Cs2Ag2ZrTe4 (C222): calculated and measured properties

Volume: calculated: r²SCAN+rVV10 36.19 Å³/atom; DFT-PBE 38.34 Å³/atom; HSE06+D3 34.26 Å³/atom; DFT-HSE06 38.04 Å³/atom; DFT-r2SCAN 37.61 Å³/atom | experiment: 35.74 Å³/atom (diffraction)